1. ordered Si0.5Ge0.5 (Pm), Ga(Si) center (next to 4 Ge), 1 in 16: PET-OMAD-S (machine-learned potential) substitutional energy 0.10 eV
2. ordered HgSe0.25S0.75 (P-43m), Bi(S) center, 1 in 12: PBEsol cell length a 5.999 angstrom, average bond length at the dopant site (4 nearest neighbors) 2.780 angstrom, ΔV_atom/V_atom 2.349 %
3. PtTiSTe3 (Pm), Se(Te) center (site 2 of 3), 1 in 12: LDA (remark: doubtful: it includes the strain energy of another functional's geometry) substitutional energy -0.10 eV
4. NaNO2 (Imm2), (010) surface, 5.4 Å film: PBEsol+D3(BJ) calculated band gap Eg 2.51 eV [measured: bulk NaNO2 (Imm2): optical gap = 3.14 eV (single crystal, 298 K, approximate, optical absorption edge)]
5. (100)-oriented ordered Ta0.5Nb0.5C surface (C2/m), 17.8 Å film: r2SCAN electronic DOS in a window of about ±0.2 eV centered on the Fermi energy 0.275 states/eV per atom
6. InKSe2 (I-42d): WC calculated band gap Eg 1.32 eV [measured: InKSe2 (C2/c): band gap = 2.71 eV (film, UV/visible spectroscopy)]
7. (010)-oriented monoclinic ZrO2 surface, 5.2 Å film: SevenNet-l3i5 (machine-learned potential) specific surface energy 1.97 J/m2 [measured: ZrO2 (monoclinic, P21/c): mean surface energy = 2.9 J/m² (surface enthalpy, hydrated surface, averaged over facets, calorimetry on nanoparticles)]
8. TaN, (11-20) thin film, about 10 Å thick, with W for the outermost Ta: PBE WF 4.74 eV
9. ordered Li0.5Na1.5O (Ibam): PBE mean atomic volume 15.2 Å^3/atom
10. D03 CoFe3 (Fm-3m): PBE electronic DOS in a window of about ±0.4 eV centered on the Fermi energy 0.653 states/eV per atom, DOS spin polarization near EF -8.41 %, largest atomic spin magnetic moment 2.607 μB, ΔE_mix vs. Im-3m Fe and Im-3m Co -64.46 meV per atom
11. CuNiCo (Imm2): PBEsol electronic DOS in a window of about ±0.2 eV centered on the Fermi energy 1.195 states/eV per atom, Fermi-surface average of vF 2.316 10⁵ m/s, DOS spin polarization near EF -73.29 %, largest atomic spin magnetic moment 1.634 μB
12. Cu2BaB2O6 (I4/mcm): PBE (remark: not the ground state) calculated density 4.039 g/cm^3, average nearest-neighbor distance ⟨dNN⟩ 1.616 angstrom, cell length a 9.192 angstrom, c-axis lattice parameter 7.436 angstrom, avg. distance from Ba to its 8 NNs 2.802 angstrom
13. NbTaAsP (Pc): PBE lowest zone-center optical phonon frequency (negative if imaginary) 115.1 cm-1
14. Al3PAs2 (P3m1), Ge(P) center, 1 in 4: r2SCAN (remark: doubtful) net spin magnetic moment per cell 0.445 μB, largest atomic spin magnetic moment 0.058 μB
15. (110)-oriented CuRuWTi surface (P4mm), 6.6 Å film: AM05 WF 4.52 eV
16. Ti6CN5 (Cmmm), neutral B(i) center, 24-atom cell: PBE largest displacement magnitude among host-lattice atoms 0.330 angstrom
17. GeSi3O8 (Immm): r2SCAN calculated largest Eg near the Fermi energy 4.652 eV, calculated energy gap between occupied and unoccupied states 4.652 eV
18. (111)-oriented AuCo3 surface (Pm-3m), 8.4 Å film: PBEsol WF 5.16 eV
19. BiSbTe3, sheet: HSE06 EA 4.19 eV
20. YScInN3 (Imm2), neutral Sc-on-In antisite, 30-atom cell, from the pure elements: PBEsol defect formation enthalpy ΔHf -4.38 eV
21. MoTa, (010) thin film, about 9 Å thick ({110} on the underlying cubic axes): PBE electronic DOS in a window of about ±0.2 eV centered on the Fermi energy 0.827 states/eV per atom
22. Bi6Te5Se (P3m1): r2SCAN+D3(BJ) (remark: doubtful: it includes the strain energy of another functional's geometry) ΔEf -0.24 eV atom⁻¹
23. cubic BiLi3 (Fm-3m), Sb(Bi) center, 1 in 8: r2SCAN calculated largest Eg near the Fermi energy 0.752 eV, calculated energy gap between occupied and unoccupied states 0.752 eV [measured: undoped BiLi3 (Fm-3m): band gap = 0.7 eV (thermal gap)]
24. Ni3TeO6 (R3), Ga substituting for Ni (site 3 of 3), 1 in 12: PBEsol (remark: doubtful: the moment doesn't fit the electron count, so bands are partly filled on this k-mesh) net spin magnetic moment per cell 5.474 μB, largest atomic spin magnetic moment 1.424 μB
25. TiZrHfY (Cm): PET-OMat-S (machine-learned potential) mean atomic volume 23.5 Å^3/atom
26. In3P2As (P3m1): PW91 calculated largest Eg near the Fermi energy 0.253 eV, calculated energy gap between occupied and unoccupied states 0.253 eV
27. (10-10)-oriented Al2Co surface (P-3m1), 7.1 Å film: PBE magnetic moment 0.47 μB/atom
28. (100)-oriented In2AlSc3N6 surface (C2/m), 4.7 Å film: MACE-MPA-0 (machine-learned potential) specific surface energy 1.86 J/m2
29. Sn3S5Se (Cm), sheet, 2 layers: PBE+D3(BJ) average nearest-neighbor distance ⟨dNN⟩ 2.595 angstrom, thickness between the outermost atoms 9.017 angstrom, average interlayer distance d 5.872 angstrom
30. P-WCu2S4, 2D sheet, 4 layers: HSE06 calculated minimum vertical band gap 2.375 eV
31. ordered Ta0.25Nb0.75N (Imm2), Bi(Nb) center (site 2 of 2), 16.7% Bi: r2SCAN (remark: doubtful: the average over energy may be far from the value at the Fermi level itself, and can even change the other way) electronic DOS in a window of about ±0.4 eV centered on the Fermi energy 0.217 states/eV per atom
32. IrO2 (P42/mnm), (100) surface, 11.4 Å film: BLYP electronic DOS in a window of about ±0.2 eV centered on the Fermi energy 0.847 states/eV per atom